Computed values

Crystal & Space group & System & Functional & Remark & Result & experimental value \\
\hline
MnTiF$_{6}$ (manganese hexafluorotitanate) & P$\bar{1}$ & -1% isotropic strain within the (010) plane & HSE06 & - & largest on-site spin moment 4.424 μ_B & - \\
MgMnO$_{3}$ & Cmcm & - & r2SCAN & not the ground state & largest on-site spin moment 2.268 μ_B & MgMnO3 (R-3): ordered moment 2.527 μB (for Mn, 3 K, powder neutron diffraction) \\
CoFCl & P2$_{1}$/m & AFM ↑↓↑↓ & HSE06 & - & largest on-site spin moment 2.688 μ_B; relative energy vs. the run started with all spins parallel -6.948 meV per Co atom & - \\
Ca$_{2}$NiN$_{2}$ & I4/mmm & applied [001]–[110] shear of +2.4% & AM05 & - & largest on-site spin moment 0.935 μ_B & - \\
Cu$_{2}$Ti$_{3}$O$_{8}$ & C2/m & - & r2SCAN & - & largest on-site spin moment 0.657 μ_B & - \\
CaMgCo$_{2}$Si$_{2}$ & P$\bar{3}$m1 & at a pressure of 3 GPa & SCAN+rVV10 & - & largest on-site spin moment 0.639 μ_B & - \\
orthorhombic MoO$_{4}$P & Cmcm, #63 & at 15 GPa & HSE06 & not the ground state & largest on-site spin moment 2.600 μ_B & - \\
SrRuTeO6 & P312 & -2.25% biaxial strain in the (0001) plane, other dimensions held & HISS & - & largest on-site spin moment 1.375 μ_B & - \\
FeCuAl & P4/nmm & AFM ↑↓↑↓ & SCAN+rVV10 & - & largest on-site spin moment 1.677 μ_B & - \\
OsS$_{2}$Br$_{12}$ & C2/m & - & MS0 & - & largest on-site spin moment 1.420 μ_B & - \\
CsRb$_{2}$MnO$_{4}$ & I$\bar{4}$2m & - & AM05 & - & largest on-site spin moment 1.539 μ_B & - \\
Ti$_{2}$MnPd$_{2}$CoAl$_{2}$ & P$\bar{4}$m2 & - & N12 & doubtful & largest on-site spin moment 0.362 μ_B & - \\
Fe$_{4}$N$_{3}$ & I4/mmm & spins antiparallel between neighbouring (110) planes & HSE06 & doubtful: the run may have ended in a false, metastable or unconverged electronic or spin state & largest on-site spin moment 2.954 μ_B & - \\
ilmenite nickel titanate & R$\bar{3}$ & ε_[0001] = +2%, uniaxial & mBJ & - & largest on-site spin moment 1.792 μ_B & unstrained NiTiO3 (trigonal, R-3): ordered moment 2.2 μB (for Ni, 4.2 K) \\
orthorhombic CrO$_{3}$Si & Pmma, #51 & spins parallel & r2SCAN+rVV10 & - & largest on-site spin moment 3.691 μ_B & - \\
AcCuF6 & R-3m & - & r2SCANh & not the ground state & largest on-site spin moment 1.214 μ_B & - \\
Mn$_{6}$S$_{4}$SeTe & Cm & lattice fixed to that of Cd$_{6}$S$_{4}$SeTe & LDA & - & largest on-site spin moment 4.755 μ_B & - \\
TiRhCoGe & R3m & +1.6% isotropic strain within the (0001) plane & MS1 & - & largest on-site spin moment 1.582 μ_B & - \\
AgTlMnTe$_{2}$ & F222 & - & HSE06 & - & largest on-site spin moment 4.355 μ_B & - \\
Ba$_{2}$MnB$_{2}$O$_{6}$ & C2/m & spins antiparallel between neighbouring (001) planes & LDA+U & - & largest on-site spin moment 4.609 μ_B & - \\
CuCoRhF$_{6}$ & P312 & - & LDA & - & largest on-site spin moment 2.532 μ_B & - \\
BaLaNiSbO$_{6}$ & Cm & at a pressure of 8 GPa & r2SCAN & - & largest on-site spin moment 1.673 μ_B & - \\
Mn$_{4}$Se$_{3}$S & P$\bar{4}$3m & - & GAM & not the ground state & largest on-site spin moment 4.518 μ_B & - \\
CsUF$_{6}$ (cesium hexafluorouranate(V)) & R$\bar{3}$ & - & LDA+U & - & largest on-site spin moment 0.840 μ_B & - \\
Co$_{2}$V$_{2}$O$_{7}$ (cobalt pyrovanadate) & C2/c & - & WC & - & largest on-site spin moment 2.477 μ_B & - \\
cubic perovskite potassium manganese chloride & - & at a pressure of 4 GPa & DD-r2SCANH & - & largest on-site spin moment 4.525 μ_B & KMnCl3 (α, Pnma) at ambient pressure: ordered moment 4.6 μB (for Mn) \\
Fe$_{2}$As$_{2}$O$_{7}$ & P2$_{1}$/c & - & HSE06 & - & largest on-site spin moment 3.571 μ_B & - \\
Ba$_{6}$Ni$_{5}$O$_{15}$ & R32 & - & HSE06 & - & largest on-site spin moment 1.699 μ_B & - \\
C$_{16}$H$_{24}$Cl$_{4}$CuN$_{2}$ & C2 & - & r2SCAN & - & largest on-site spin moment 0.566 μ_B & - \\
double perovskite Ba2MnWO6 & Fm-3m & - & WC & not the ground state & largest on-site spin moment 4.084 μ_B & ordered moment 4.5 μB (for Mn, give or take 0.1, at 2 K, by neutron diffraction, on a powder) \\
BaAl$_{2}$Mn$_{2}$O$_{8}$ & P$\bar{3}$ & - & PBEsol & - & largest on-site spin moment 2.553 μ_B & - \\
CrP$_{2}$Se$_{6}$ & R3 & +3% biaxial strain parallel to (0001), zero out-of-plane strain & HSE06 & - & largest on-site spin moment 3.092 μ_B & - \\